Simulation summary

- MgPbSSe in R3m: DFT-LDA Debye temperature ΘD from the average sound velocity 278.6 K
- AuCu2AsS4 in P-42m, No. 111: PET-OMat-S (machine-learned potential) (remark: without LO-TO splitting) highest-frequency Γ mode without LO–TO splitting 303 cm⁻¹
- ZnMg3 in P63/mmc: DFT-LDA calculated band gap 0.00 eV
- La2ScV in Pmm2, No. 25: PBE+rVV10L magnetization M 0.56 μB per atom
- WCrN in P4/nmm, No. 129, -1% uniaxial deformation along [110]: rSCAN D(E) averaged from about 0.2 eV below to about 0.2 eV above EF 0.452 states/eV per atom
- FeCo2Ni in P-6m2, No. 187: WC magnetization M 1.57 μB per atom
- Y2Ga2AlN5 in R-3m, No. 166: MACE-MPA-0 (machine-learned potential) c44 73.08 GPa, ν_VRH 0.337, longitudinal sound velocity vl (polycrystalline) 6.568 km/s, speed of sound (shear waves, polycrystal) 3.256 km/s, Debye temperature ΘD from the average sound velocity 483.8 K
- NiCoB2 in P2_1/m, No. 11: PET-OMAD-S (machine-learned potential) cell volume per atom 7.7 Å³ per atom
- WMoO6 in Fm-3m, -0.5% uniaxial strain along [111]: DFT (PBE) calculated smallest direct gap 0.221 eV
- CaMgOS in R3m, No. 160: HSE06@PBE calculated band gap 3.30 eV
- LuGaAl2O6 in R3, No. 146: DFT (PBEsol) density ρ 6.579 g/cm³, average nearest-neighbour interatomic distance 1.921 Å, lattice constant a 5.034 Å, lattice parameter c 13.62 Å, average nearest-neighbor distance at the 6-coordinate Lu site 2.223 Å
- Ag3Cu4Al3 in P3m1, +3% biaxial strain in the (0001) plane: r2SCAN meta-GGA relative change in the (0001) interplanar spacing -2.563 %
- Si3Ge in P-4m2, No. 115: DFT (PBE) Hill shear modulus 59.56 GPa, isotropic Young's modulus in the Voigt–Reuss–Hill (VRH) scheme 143.8 GPa, c11 169.3 GPa, c12 25.13 GPa, c13 51.28 GPa
- In3GaAl2N6 in Cm, No. 8, (100) biaxial strain, ε = +2%: mBJ calculated smallest direct gap 1.727 eV
- ScN in P6_3/mmc, No. 194: DFT (PBE) (remark: without LO-TO splitting) highest-frequency Γ mode without LO–TO splitting 498 cm⁻¹; vs observed: ScN (Fm-3m): highest zone-centre phonon = 340.7 cm⁻¹ (film, spectroscopic ellipsometry)
- TaHf2NbSi4 in Pmmm, No. 47: DFT (PBEsol) D(E) averaged from about 0.2 eV below to about 0.2 eV above EF 0.449 states/eV per atom
- Sn3Ge in C2/m, No. 12, +1.5% [100] uniaxial strain, lateral dimensions fixed: DFT (PBE) D(E) averaged from about 0.2 eV below to about 0.2 eV above EF 0.455 states/eV per atom
- W4Se7Te in P3m1: DFT (PBE) average electron effective mass 0.50 m_e
- CoAuCu in P3m1, No. 156, under an applied pressure of 2.5 GPa: PW91 magnetization M 0.00 μB per atom
- SiGe in P3m1, No. 156, (0001) biaxial strain, ε = +3.6%: Tersoff (force field) (remark: without LO-TO splitting) highest-frequency Γ mode without LO–TO splitting 456 cm⁻¹; vs observed: Si0.5Ge0.5 (diamond-type random alloy, Fd-3m): highest zone-centre phonon = 490 cm⁻¹ (film, 300 K, Raman scattering)
- LiCoZr2F11 in C2/m, No. 12: PBE+U enthalpy of formation -3.66 eV/atom
- SnSi7C5Ge3 in Pm, No. 6: DFT (PBEsol) lattice constant a 6.130 Å, cell length b 3.170 Å, lattice parameter c 11.45 Å, density ρ 4.518 g/cm³, average nearest-neighbour interatomic distance 2.014 Å, β angle of the conventional unit cell 101.5 deg
- AgMoO3 in Pm-3m, No. 221, same cell size and shape as AgNbO3: DFT (PBE) magnetization M 0.06 μB per atom
- SnSb2S2Te2 in R3m: rev-vdW-DF2 cell volume per atom 27.8 Å³ per atom
- Cd2SeTe in P-4m2, No. 115: bond-order (force field) cell volume per atom 30.6 Å³ per atom
- CuGeAl2S5 in P3m1, No. 156: DFT-LDA (remark: doubtful: it includes the strain energy of another functional's geometry) enthalpy of formation -0.76 eV/atom
- HfZrGe2O8 in P422, No. 89: DFT (PBEsol) cell volume per atom 10.2 Å³ per atom
- AgCuCoSn in F-43m, No. 216: DFT (PBE) cell volume per atom 15.5 Å³ per atom
- clinoenstatite (MgSiO3), +3.6% uniaxial deformation along [100]: DFT (PBEsol) longest center-to-vertex distance in the O coordination polyhedron 1.695 Å, mean lateral strain ε_lat -1.073 %
- TaNbN2 in Imm2: r2SCAN meta-GGA (remark: doubtful: it includes the strain energy of another functional's geometry) energy difference ΔE with respect to the P-6m2 arrangement having 25% dissimilar-atom pairs 0.972 meV atom⁻¹
- Y4AgNiO8 in Cmmm: PBE+U magnetization M 0.07 μB per atom
- Sr2HgB2O6 in R-3m, No. 166, (0001) biaxial strain, ε = -2%: r2SCAN meta-GGA relative change in the (0001) interplanar spacing 1.802 %